1. KTP-type CsTiO(AsO4): HSE calculated band gap 4.96 eV
2. Th2S3-type Ti2O3 in Pnma: HSE magnetic moment per atom 0.00 μB/atom
3. PbTiS2 in R-3m: r²SCAN shear modulus of elasticity 19 GPa, Young's modulus 52 GPa
4. Ge5Se6 in C2/m: GGA-PBEsol resistivity of a square wire of width 8 nm at 300 K 126.1 μΩ-cm
5. Ag4SbSe5 in I4/m: r²SCAN bulk modulus B 69 GPa
6. Sr3Zr2O7 in I4/mmm: r²SCAN enthalpy of formation -3.45 eV atom⁻¹
7. Na3Ga3Te2O12 in Ia-3d: TASK calculated smallest vertical gap minus fundamental gap at the TASK level 0.00 eV
8. TiCu3Zn in Cmcm: r²SCAN bulk modulus B 148 GPa
9. Hg3In4S in R-3m, (01-12) slab: r2SCAN+rVV10 surface energy σ 0.57 J m-2
10. wurtz-stannite Li2CdSnS4: r2SCAN+rVV10 enthalpy of formation -1.01 eV atom⁻¹
11. Pt2GaSb in Pmn21: r2SCAN+rVV10 shear modulus of elasticity 53 GPa, Young's modulus 142 GPa
12. BaS3 (barium trisulfide) in P-421m, carriers: holes: HSE06 with spin-orbit coupling where it matters, at 300 K density of states effective mass of holes calculated with the HSE06 hybrid functional 1.54 m_0
13. SrTe3O8 in C2/c: r2SCAN, at 300 K with vibrations vibrationally corrected r²SCAN volume at 300 K 14.69 A^3/atom; vs experiment: SrTe3O8 (P42/m): volume 13.15 Å³/atom (295 K, diffraction)
14. BaCu4As2 in R-3m: r2SCAN+rVV10 magnetic moment per atom 0.00 μB/atom
15. Mg3ZnSe4 in P-43m: r²SCAN average volume per atom 25.4 A^3/atom
16. Sc7Sn3N2 in I4/mmm: r²SCAN bulk modulus B 97 GPa
17. gamma-TCP: a fit to the RPA's screening (on r2SCAN's bands) inverse range of the dielectric screening 1.50 Å⁻¹
18. Sr5Hg2 in C2/c: GGA-PBEsol calculated band gap 0.00 eV
19. Y2Ni2Ga in Immm, (112) slab, NM calculation: r²SCAN surface energy σ 1.30 J m-2
20. CaSeO3 (calcium selenite) in Pnma: HSE calculated band gap 5.65 eV
21. ZrMoAl in Amm2: r²SCAN D_calc 6.63 g/cm^3, decomposition energy (negative if stable) 22 meV/atom, cohesive energy E_c 5.34 eV atom⁻¹, density of states at the Fermi level 0.85 per eV per atom
22. VMnB3 in Cmcm: r²SCAN magnetic moment per atom 0.00 μB/atom
23. AcN (actinium nitride) in P63mc: r2SCAN+rVV10 κ_lat along the a axis at 300 K from the phonon Boltzmann equation in r2SCAN 19.92 W/mK, lattice thermal conductivity along the b axis at 300 K (BTE, r2SCAN) 19.92 W/mK, κ_ph ∥ c (300 K, BTE, r2SCAN) 26.71 W/mK, Λ_50 at 300 K (phonon BTE, r2SCAN) 49.5 nm, isotropic average of the lattice thermal conductivity tensor at 300 K without isotopic disorder (phonon Boltzmann equation, r2SCAN meta-GGA) 22.21 W/mK, Γ_4ph/Γ_total of heat-carrying phonons at 300 K (r2SCAN, BTE) 5.2 %
24. MgIrBr6 in C2: r²SCAN shear modulus of elasticity 6 GPa, Young's modulus 16 GPa